At the PBEsol+DMFT level, hexagonal ScNiGa (P6_3/mmc) shows a largest persistent d-electron local moment in the paramagnet of 0.037 Bohr magnetons, a maximum equal-time d-shell moment of 1.028 Bohr magnetons and a quasiparticle mass renormalization of 1.145. According to PET-MAD-S 1.6 (machine-learned potential), tetragonal BaCu2InSn (I-4m2) has an elastic stiffness c44 of 36.23 GPa, a VRH Poisson's ratio of 0.275, a speed of sound (longitudinal, polycrystalline) of 3.579 km/s, a v_t (polycrystal) of 1.995 km/s and a Debye temperature derived from elastic moduli of 230.8 K. At the r2SCAN+D3(BJ) level, rhombohedral Hf2TiSe6 (R-3) (+1.5% isotropic strain within the (0001) plane) shows an out-of-plane strain ε_⊥ for the (0001) orientation of -0.725 %. According to r²SCAN, tetragonal Ta2PdSb3 (P-4m2) (using the Zr2PdSb3 cell parameters) has an average DOS within approximately ±0.2 eV of the Fermi level of 0.725 states/eV per atom. According to PBE0, orthorhombic ordered In0.25Al0.75Sb (Pmm2) (uniaxially strained by +0.8% along [100]) has a computed direct gap E_g,dir of 2.284 eV. At the TM level, Y4AsSbBi2 (P2/m) (on the lattice of Sc4AsSbBi2) shows a computed energy band gap of 0.00 eV. According to HSE06, α-sodium borohydride (F-43m) has a computed direct gap E_g,dir of 8.084 eV. According to AM05+U, trigonal EuMn2Sb2 (P3m1) has a magnetization M of 1.41 μB per atom. At the PBEsol level, hexagonal CsCdP (P-6m2) (remark: without LO-TO splitting) shows an ω_max(Γ) of 270 cm-1. According to LDA, tetragonal Ag2Cu2Sn (I4mm) (remark: doubtful: it relaxed to a cell whose proportions differ from the given one's by over 8%) has an average DOS within approximately ±0.2 eV of the Fermi level of 0.292 states/eV per atom. At the r²SCAN level, orthorhombic palladium tetrafluoride (Fdd2) shows a low-frequency dielectric constant of 4.9. At the r²SCAN level, monoclinic MgHgTeSe (Cm) (remark: without LO-TO splitting) shows an ω_max(Γ) of 279 cm-1. According to PET-OMAD-S+D3(BJ) (machine-learned potential), K4Cu4SeS3 (Imm2) (+1.2% biaxial strain in the (010) plane) (remark: without LO-TO splitting) has an ω_max(Γ) of 320 cm-1. According to r2SCAN+D3(BJ), monoclinic ScSb3Se4Te2 (Pm) (remark: without LO-TO splitting) has an ω_max(Γ) of 241 cm-1. At the OFR2 level, tetragonal Pd2Ni (I4/mmm) (uniaxially strained by +1% along [001]) shows a magnetization M of 0.50 μB per atom. At the DD-PBE0 level, NaMg2InS4 (I-42m) shows a computed energy band gap of 4.43 eV. At the SCAN level, orthorhombic ZrTa5 (Cmmm) shows an average DOS within approximately ±0.2 eV of the Fermi level of 1.456 states/eV per atom. According to HSE06+D3, monoclinic LiYI4 (C2/m) has an a of 16.07 angstrom, a cell length b of 4.324 angstrom, a unit-cell edge length c of 7.425 angstrom, a theoretical density of 4.378 g/cc, a nearest-neighbor distance averaged over all atoms of 2.998 angstrom and an angle between the a and c axes of the conventional cell of 117.4 degrees. At the PBEsol level, MgZn3SeTe2S (Pm) shows a V/N of 25.3 Å³/atom. According to r2SCAN+D3(BJ), rhombohedral WSSe (R3m) (+1.5% biaxial strain parallel to (0001), zero out-of-plane strain) has a computed direct gap E_g,dir of 1.648 eV. Experimentally, WSSe (alloy, P63/mmc) has an optical gap of 1.77 eV (1 layer, micro-photoluminescence peak). According to optB86b-vdW, hexagonal VCuNi (P-6m2) (using the VPtNi cell parameters) (remark: doubtful) has a magnetization M of 0.00 μB per atom. At the LDA level, tetragonal Nb2Fe (I4/mcm) shows a lowest ω_opt(Γ) (< 0 if imaginary) of 114.6 cm-1. According to MACE-MPA-0 (machine-learned potential), trigonal LaSc2NS2 (P-3m1) has a bulk modulus B of 97 GPa. According to optB86b-vdW, orthorhombic SnGeSeTe (Pmc2_1) (remark: doubtful) has a CBM effective mass of 0.17 m₀.